Computed values

| compound | space group | system | theory | remark | result | measured |
|---|---|---|---|---|---|---|
| O3-LiNiO2 | - | -0.75% biaxial strain in the (0001) plane | GGA-PBE | - | cell volume per atom 8.5 Å³ per atom | - |
| AgAuS | Cmcm | - | GGA-PBEsol | - | lattice parameter a 4.461 Å; unit cell dimension b 7.172 Å; lattice parameter c 7.462 Å; density ρ 9.374 g/cm^3; mean nearest-neighbour (NN) spacing 2.387 Å | AgAuS (petrovskaite): density = 9.44 g/cm³ (X-ray density) |
| 9R-BaGeO3 | R-3m | - | r²SCAN | doubtful: it includes the strain energy of another functional's geometry | E − E(P63/mmc) -16.68 meV/atom | - |
| CdAl4O7 | C2/c | -1.2% uniaxial strain along [100] | GGA-PBEsol | - | energy relative to the unstrained structure 0.735 meV/atom; σ (uniaxial, tension positive) -1.462 GPa | - |
| SbFeO2F2 | C2/c | - | r²SCAN | - | cell volume per atom 13.1 Å³ per atom | volume = 13.15 Å³/atom (293 K, diffraction) |
| Sr3HfTi2O9 | P4/mmm | -1.6% biaxial strain in the (110) plane | HSE | - | computed Eg (direct) 3.611 eV | - |
| Ta5NbN6 | Cm | - | GGA-PBE | - | lattice parameter a 10.46 Å; unit cell dimension b 5.847 Å; lattice parameter c 5.233 Å; density ρ 12.96 g/cm^3; mean nearest-neighbour (NN) spacing 2.091 Å; β (conventional cell) 120.0 ° | - |
| SnMoO4 | Cmmm | +1.5% biaxial strain in the (001) plane | MACE-MPA-0 (machine-learned potential) | - | cell volume per atom 12.6 Å³ per atom | - |
| Si6C5Ge | P3m1 | at 1.5 GPa | rev-vdW-DF2 | - | lattice parameter a 3.052 Å; lattice parameter c 18.00 Å; density ρ 3.445 g/cm^3; mean nearest-neighbour (NN) spacing 1.929 Å; shortest bond length from C to its first coordination sphere 1.873 Å; maximum first-shell bond length around carbon 1.906 Å | - |
| Cs2VPbI6 | Fm-3m | - | revPBE | - | electron effective mass 0.61 mₑ | - |
| β-quartz GeO2 | P6222 | - | GGA-PBEsol | without LO-TO splitting | ω_max(Γ) 1005 cm⁻¹ | GeO2 (rutile-type, P42/mnm): highest zone-centre phonon = 873 cm⁻¹ (300 K, micro-Raman spectroscopy) |
| In2Ga3AlSb6 | P3m1 | - | AM05 | doubtful: it includes the strain energy of another functional's geometry | formation energy -0.09 eV per atom | - |